Computed values

[HSE06] Tl2TeCl6 in Fm-3m: calculated least direct gap = 3.43 eV
[HSE06] trigonal ZnIBr in P3m1: calculated least direct gap = 0.90 eV
[HSE06] NaAgO in Cmme: calculated least direct gap = 2.30 eV
[r2SCAN] cubic Pb2K2O3 in I213: calculated least direct gap = 2.09 eV
[HSE06] monoclinic Na5HP2O8 in Cm: calculated least direct gap = 5.63 eV
[HSE06] triclinic In2SiS3 in P-1: calculated least direct gap = 2.08 eV
[HSE06] trigonal RhBaLiF6 in P312: calculated least direct gap = 4.63 eV
[HSE06] cubic potassium hydride (KH) in Fm-3m: calculated least direct gap = 4.51 eV
[HSE06] tetragonal La2PbS4 in I-42d: calculated least direct gap = 3.07 eV
[HSE06] tetragonal MgRbHF2 in P4/mmm: calculated least direct gap = 7.15 eV
[HSE06] alpha-zinc pyrovanadate in C2/c: calculated least direct gap = 4.10 eV
[r2SCAN] tetragonal SrLiH2Br in P4mm: calculated least direct gap = 3.75 eV
[HSE06] cubic Si2O3F2 in P213: calculated least direct gap = 8.30 eV
[HSE06] monoclinic lithium hafnate (Li2HfO3) in C2/c: calculated least direct gap = 6.13 eV, calculated band gap with spin-orbit coupling = 6.04 eV, density = 6.65 g/cm³, energy above competing phases = 5 meV/atom [lab value: Li2HfO3 (Cc): density = 6.54 g/cm³ (directly measured, not X-ray density)]
[HSE06] orthorhombic GaZn2PS2 in Imm2: calculated least direct gap = 3.10 eV
[HSE06] tetragonal Be2LiKF6 in I41/a: calculated least direct gap = 9.35 eV
[HSE06] NaH in Fm-3m: calculated least direct gap = 5.79 eV
[HSE06] orthorhombic Rb2Te5 in Cmcm: calculated least direct gap = 0.66 eV, calculated band gap with spin-orbit coupling = 0.59 eV
[HSE06] rhombohedral NaKTeO3 in R3c: calculated least direct gap = 5.12 eV
[r2SCAN] CdGeN2 in Pna21: calculated least direct gap = 1.45 eV
[HSE06] tetragonal SnBaLi2Se4 in I-42m: calculated least direct gap = 2.61 eV [lab value: band gap = 2.18 eV (powder)]
[HSE06] xenotime-type scandium arsenate: calculated least direct gap = 6.09 eV, density = 4.42 g/cm³, energy above competing phases = -114 meV/atom
[HSE06] orthorhombic Cu2BaO2 in Fmmm: calculated least direct gap = 1.77 eV, density = 6.51 g/cm³, energy above competing phases = 161 meV/atom
[r²SCAN+rVV10] trigonal TlZnMoO5H in P31: calculated least direct gap = 3.41 eV